First-principles data

At the PBEsol level, AlI3O9 [P63] (remark: without LO-TO splitting) shows a maximum zone-center phonon frequency (no LO-TO splitting) of 797 cm⁻¹.
At the PBE level, Hf3Si3N8 [P-6] shows an elastic-constant Debye temperature T_D of 369.9 K.
At the PBE level, delta-H3AlO3 (+2% (001) biaxial strain) shows an energy difference ΔE with respect to the unstrained lattice of 3.214 meV/atom and a mean in-plane stress σ_∥ (positive = tensile) of 4.213 GPa.
According to PET-OMAD-S+D3(BJ) (machine-learned potential), ordered AlSe0.75S0.25 [P3m1] (+3% (0001) biaxial strain) has a cell volume per atom of 23.5 Å³ per atom.
At the PBE level, NaAsSe2 [R-3m] (at the lattice parameters of AgAsSe2) shows a calculated energy band gap of 0.70 eV. As measured, unstrained NaAsSe2 (Pc) has a band gap of 1.75 eV (powder, optical absorption edge).
According to MACE-MPA-0 (machine-learned potential), TiV2Si2C5 [R3m] (remark: without LO-TO splitting) has a maximum zone-center phonon frequency (no LO-TO splitting) of 713 cm⁻¹.
According to HSE06, ordered Ba0.5Ca0.5TiO3 [Amm2] has a calculated energy band gap of 3.69 eV.
At the SevenNet-l3i5 (machine-learned potential) level, InAl2GaAs3Sb [P1] shows a ΔE_f of -0.31 eV/atom.
At the rev-vdW-DF2 level, HfSSe [P3m1] (-1.5% strain applied along the [1-100] axis) shows a lowest zone-center optical phonon frequency (negative if imaginary) of 97.59 cm⁻¹.
At the PBE level, Nd2Fe3Ni9As7 [P-6] shows a ΔE_f of -0.50 eV/atom.
According to PBEsol, ordered BaZr0.5Ti0.5O3 [P4/mmm] (-2% strain applied along the [001] axis) (remark: doubtful) has a hole effective mass (harmonic mean over directions) of 1.259 m0.
At the SCAN level, YTlGe [Cmcm] (remark: doubtful: it includes the strain energy of another functional's geometry) shows a ΔE_f of -0.48 eV/atom.